According to MACE-MPA-0 (machine-learned potential), SiZrCrN3 (space group P3m1, no. 156) has a VRH shear modulus G of 82.73 GPa, an aggregate Young's modulus Y (VRH) of 216.9 GPa, a c11 of 292.4 GPa, a c12 of 182.3 GPa, a c13 of 119.7 GPa and a c33 of 299.6 GPa.
At the SevenNet-l3i5 (machine-learned potential) level, alpha-ZrSi (space group Pnma) shows a VRH shear modulus G of 68.89 GPa, an aggregate Young's modulus Y (VRH) of 176.5 GPa, a Poisson's ratio (Voigt–Reuss–Hill average) of 0.281, a longitudinal wave speed c_L in a polycrystal of 6.389 km s⁻¹, a polycrystalline transverse sound velocity of 3.525 km s⁻¹ and a θ_D^el of 447.3 K.
According to MACE-MPA-0 (machine-learned potential), Zn2TiGeO6 (space group R3, no. 146) has a VRH shear modulus G of 42.83 GPa, an aggregate Young's modulus Y (VRH) of 118.0 GPa, a c11 of 296.0 GPa, a c12 of 146.0 GPa, a c13 of 88.43 GPa and a c33 of 233.6 GPa.
At the PET-OMat-S (machine-learned potential) level, AuPdCo2Ge4 (space group Pm, no. 6) shows a VRH shear modulus G of 42.50 GPa, an aggregate Young's modulus Y (VRH) of 114.7 GPa, a Poisson's ratio (Voigt–Reuss–Hill average) of 0.349, a longitudinal wave speed c_L in a polycrystal of 4.378 km s⁻¹, a polycrystalline transverse sound velocity of 2.109 km s⁻¹ and a θ_D^el of 283.3 K.
According to PET-OMAD-S (machine-learned potential), TiAlC2 (space group P4/mmm, no. 123) has a VRH shear modulus G of 83.13 GPa, an aggregate Young's modulus Y (VRH) of 225.0 GPa, a c11 of 403.1 GPa, a c12 of 208.3 GPa, a c13 of 166.4 GPa and a c33 of 410.4 GPa.
According to PET-OMat-S (machine-learned potential), Sn2CGe (space group P63mc, no. 186) has a VRH shear modulus G of 27.58 GPa, an aggregate Young's modulus Y (VRH) of 72.13 GPa, a c11 of 93.07 GPa, a c12 of 42.10 GPa, a c13 of 43.28 GPa and a c33 of 123.2 GPa.
At the MACE-MPA-0 (machine-learned potential) level, SnSiO4 (space group P2, no. 3) shows a VRH shear modulus G of 19.11 GPa and an aggregate Young's modulus Y (VRH) of 48.44 GPa.
At the SevenNet-0 (machine-learned potential) level, Sr2CuAsO6 (space group Fm-3m, no. 225) shows a VRH shear modulus G of 51.68 GPa, an aggregate Young's modulus Y (VRH) of 135.4 GPa, a c11 of 156.3 GPa, a c12 of 99.76 GPa, a c44 of 77.37 GPa and a Poisson's ratio (Voigt–Reuss–Hill average) of 0.310.
According to MACE-MPA-0 (machine-learned potential), CaLaMn2O6 (space group Fm-3m, no. 225) has a VRH shear modulus G of 94.88 GPa, an aggregate Young's modulus Y (VRH) of 242.0 GPa, a c11 of 299.5 GPa, a c12 of 119.8 GPa, a c44 of 98.39 GPa and a Poisson's ratio (Voigt–Reuss–Hill average) of 0.276.
According to SevenNet-0 (machine-learned potential), TiSi3C4 (space group P3m1, no. 156) has a VRH shear modulus G of 86.32 GPa, an aggregate Young's modulus Y (VRH) of 226.7 GPa, a c11 of 336.6 GPa, a c12 of 139.1 GPa, a c13 of 126.1 GPa and a c33 of 363.6 GPa.
At the DFT (PBEsol) level, HfSe2 (space group P21/c, no. 14) shows a VRH shear modulus G of 34.62 GPa and an aggregate Young's modulus Y (VRH) of 86.49 GPa.
As measured, AlSb (F-43m) has a shear modulus of 31.9 GPa. As measured, AlSb (zincblende, F-43m) has a Young's modulus of 79.4 GPa (isotropic polycrystal average). At the DFT (PBE) level, wurtzite AlSb (space group P63mc, no. 186) shows a VRH shear modulus G of 28.18 GPa, an aggregate Young's modulus Y (VRH) of 71.05 GPa, a c11 of 91.00 GPa, a c12 of 33.14 GPa and a c13 of 23.17 GPa.
At the r2SCAN meta-GGA level, Hg2SSe (space group P3m1, no. 156) shows a VRH shear modulus G of 13.84 GPa, an aggregate Young's modulus Y (VRH) of 38.21 GPa, a c11 of 72.60 GPa, a c12 of 46.63 GPa, a c13 of 38.71 GPa and a c33 of 86.04 GPa.
According to PET-OMat-S (machine-learned potential), MnReS4 (space group P2/m, no. 10) has a VRH shear modulus G of 101.5 GPa and an aggregate Young's modulus Y (VRH) of 224.9 GPa.
At the PET-OMat-S (machine-learned potential) level, SnSi3 (space group P-4m2, no. 115) (in the GeSi3 lattice) shows a VRH shear modulus G of 39.59 GPa, an aggregate Young's modulus Y (VRH) of 106.4 GPa, a c11 of 174.0 GPa, a c12 of 73.27 GPa, a c13 of 94.88 GPa and a c33 of 145.8 GPa.
In experiments on ZnTe (F-43m), the shear modulus is 23 GPa (polycrystal, 298 K), the Young's modulus is 61.3 GPa (bulk sample, nanoindentation), the C11 is 71.3 GPa (300 K), the C12 is 40.7 GPa (300 K) and the C44 is 31.1 GPa (cubic, single crystal, 298 K). At the r2SCAN meta-GGA level, ZnTe (space group F-43m) shows a VRH shear modulus G of 25.95 GPa, an aggregate Young's modulus Y (VRH) of 66.42 GPa, a c11 of 72.75 GPa, a c12 of 39.00 GPa and a c44 of 34.63 GPa.
At the MACE-MPA-0 (machine-learned potential) level, Sc4VN5 (space group R-3m, no. 166) shows a VRH shear modulus G of 150.7 GPa, an aggregate Young's modulus Y (VRH) of 365.9 GPa, a c11 of 420.0 GPa, a c12 of 113.6 GPa, a c13 of 103.6 GPa and a c33 of 435.8 GPa.
According to MACE-MPA-0 (machine-learned potential), MgMn5Ir2 (space group Amm2) has a VRH shear modulus G of 52.54 GPa, an aggregate Young's modulus Y (VRH) of 132.0 GPa, a Poisson's ratio (Voigt–Reuss–Hill average) of 0.256, a longitudinal wave speed c_L in a polycrystal of 3.906 km s⁻¹, a polycrystalline transverse sound velocity of 2.236 km s⁻¹ and a θ_D^el of 310.6 K.
At the DFT (PBEsol) level, Cs2NaInCl6 (space group Fm-3m, no. 225) shows a VRH shear modulus G of 12.23 GPa, an aggregate Young's modulus Y (VRH) of 31.00 GPa, a c11 of 43.90 GPa, a c12 of 11.32 GPa and a c44 of 10.08 GPa.
According to PET-OMAD-S (machine-learned potential), rock-salt InN (space group Fm-3m) has a VRH shear modulus G of 99.70 GPa, an aggregate Young's modulus Y (VRH) of 250.7 GPa, a c11 of 270.5 GPa, a c12 of 122.7 GPa, a c44 of 121.8 GPa and a Poisson's ratio (Voigt–Reuss–Hill average) of 0.257.
According to PET-OMat-S (machine-learned potential), AsNbO4 (space group Cmmm, no. 65) has a VRH shear modulus G of 53.90 GPa, an aggregate Young's modulus Y (VRH) of 143.8 GPa, a Poisson's ratio (Voigt–Reuss–Hill average) of 0.334, a longitudinal wave speed c_L in a polycrystal of 6.495 km s⁻¹, a polycrystalline transverse sound velocity of 3.241 km s⁻¹ and a θ_D^el of 466.4 K.
At the PET-OMAD-S (machine-learned potential) level, CaPb2AsBi (space group P3m1) shows a VRH shear modulus G of 4.59 GPa, an aggregate Young's modulus Y (VRH) of 13.21 GPa, a c11 of 44.54 GPa, a c12 of 42.40 GPa, a c13 of 30.26 GPa and a c33 of 43.28 GPa.
As measured, WSi2 (I4/mmm) has a shear modulus of 204 GPa. As measured, WSi2 (tetragonal, I4/mmm) has a Young's modulus of 438 GPa. At the PET-OMAD-S (machine-learned potential) level, C40 WSi2 shows a VRH shear modulus G of 136.0 GPa, an aggregate Young's modulus Y (VRH) of 336.9 GPa, a c11 of 409.4 GPa, a c12 of 88.50 GPa, a c13 of 142.1 GPa and a c33 of 372.3 GPa.
According to r2SCAN meta-GGA, CdHgS2 (space group P-4m2) has a VRH shear modulus G of 15.76 GPa, an aggregate Young's modulus Y (VRH) of 43.44 GPa, a c11 of 87.04 GPa, a c12 of 38.25 GPa and a c13 of 53.74 GPa.
According to PET-OMat-S (machine-learned potential), PbSi7C8 (space group P3m1, no. 156) has a VRH shear modulus G of 144.3 GPa, an aggregate Young's modulus Y (VRH) of 342.5 GPa, a c11 of 399.5 GPa, a c12 of 83.35 GPa, a c13 of 55.76 GPa and a c33 of 450.9 GPa.
At the MACE-MPA-0 (machine-learned potential) level, YSc2Al2N5 (space group R3m, no. 160) shows a VRH shear modulus G of 121.2 GPa, an aggregate Young's modulus Y (VRH) of 301.9 GPa, a c11 of 379.3 GPa, a c12 of 132.5 GPa, a c13 of 85.53 GPa and a c33 of 413.6 GPa.
According to r2SCAN meta-GGA, In2GaN3 (space group P3m1, no. 156) has a VRH shear modulus G of 64.93 GPa, an aggregate Young's modulus Y (VRH) of 170.5 GPa, a c11 of 252.6 GPa, a c12 of 102.7 GPa and a c13 of 87.93 GPa.
According to PET-OMat-S (machine-learned potential), ScInGaN3 (space group C2/m) has a VRH shear modulus G of 87.72 GPa, an aggregate Young's modulus Y (VRH) of 225.9 GPa, a maximum phonon frequency at Γ (simulation cell) of 594.2 cm⁻¹ and a total energy with respect to the Imm2-ordered phase of -1.031 meV per atom.
According to DFT (PBE), CsCl-type IrGa (space group Pm-3m) (on the lattice of IrAl) (remark: doubtful: differences from other cells or methods may come from unequal k-meshes, smearings or other settings) has a VRH shear modulus G of 64.50 GPa, an aggregate Young's modulus Y (VRH) of 179.1 GPa, a c11 of 334.0 GPa, a c12 of 233.9 GPa, a c44 of 76.46 GPa and a Poisson's ratio (Voigt–Reuss–Hill average) of 0.388.
According to PET-MAD-S 1.6 (machine-learned potential), delafossite AgInO2 (space group R-3m, no. 166) has a VRH shear modulus G of 27.83 GPa, an aggregate Young's modulus Y (VRH) of 77.42 GPa, a c11 of 170.9 GPa, a c12 of 69.39 GPa, a c13 of 80.82 GPa and a c33 of 296.4 GPa.
According to PET-OMat-S (machine-learned potential), NiCo2As2Cl2 (space group Cm, no. 8) has a VRH shear modulus G of 20.21 GPa and an aggregate Young's modulus Y (VRH) of 55.27 GPa.
Experiment gives SiO2 (P42/mnm) a shear modulus of 220 GPa (stishovite, 298 K, Voigt-Reuss-Hill average), a Young's modulus of 531 GPa (ultrasonic sound velocities), a C11 of 455 GPa (single crystal, Brillouin scattering), a C12 of 211 GPa (stishovite (rutile structure), 298 K), a C13 of 192 GPa (single crystal, Brillouin scattering) and a C33 of 776 GPa (stishovite (rutile structure), 298 K). According to rigid-ion Morse (force field), stishovite (SiO2) (space group P42/mnm, no. 136) has a VRH shear modulus G of 144.5 GPa, an aggregate Young's modulus Y (VRH) of 373.0 GPa, a c11 of 458.1 GPa, a c12 of 127.2 GPa, a c13 of 247.6 GPa and a c33 of 601.7 GPa.